Simulation summary

[r²SCAN] Tl2MgB4O10 (space group P2_1/c, No. 14): density = 6.84 g/cm³, energy above competing phases = 21 meV/atom, cohesive energy = 5.59 eV/atom
[r²SCAN] HfGe (001) (space group Pnma, No. 62): surface energy = 1.34 J/m2
[SCAN] ScMnSi (space group P-62m): volume = 16.2 Å³/atom
[r²SCAN] MgPt2Al (space group P4/mmm): energy of formation = -0.99 eV/atom
[r2SCAN+U, scaled to measurement] YCuMg3S5 (space group C2/m, No. 12): energy of Mn²⁺'s emission from r2SCAN+U = 1.82 eV
[r²SCAN] FeSiB (11-2) (space group C2/m, No. 12): work function = 4.80 eV
[HSE] Mg3V2O8 (space group P4_332, No. 212): calculated least direct gap = 5.19 eV, density = 3.51 g/cm³, energy above competing phases = 13 meV/atom; vs measured: Mg3V2O8 (Cmce): optical gap 3.85 eV (fundamental absorption boundary, optical absorption); Mg3V2O8 (orthorhombic, Cmce): density 3.473 g/cm³ (calculated from X-ray cell)
[r²SCAN] W2AlSi3 (space group P4mm): shear modulus = 158 GPa, Young's modulus = 381 GPa
[r²SCAN] FeB (space group Cmcm, No. 63): bulk modulus = 256 GPa; vs measured: FeB (Pnma): bulk modulus 248 GPa (powder, X-ray diffraction in a diamond anvil cell to 24 GPa)
[r²SCAN] In4Hf9N6 (0001) (space group P-3m1, No. 164): work function = 3.96 eV
[r2SCAN+rVV10] Hg(HF)F2·H2O (space group C2/m, No. 12): density = 5.42 g/cm³, cohesive energy = 3.09 eV/atom
[r²SCAN] Pt2In3Sn (space group Pn-3m, No. 224): energy of formation = -0.58 eV/atom
[r²SCAN] β-CuI (space group P-3m1, No. 164): density = 5.71 g/cm³, cohesive energy = 2.78 eV/atom; vs measured: CuI (F-43m): density 5.6 g/cm³, cohesive energy 2.66 eV per atom (heats of formation)
[r2SCAN+rVV10] La3Zn3As3N2 (space group Pmmn, No. 59): shear modulus = 33 GPa, Young's modulus = 87 GPa
[r²SCAN] Ho2Ac(OH)9 (space group P6_3/m, No. 176) (remark: 4f moments left out): net moment = 0.00 μB/atom
[DD-RSH-CAM] TlMgF3 fluoroperovskite: calculated band gap by DD-RSH-CAM = 6.59 eV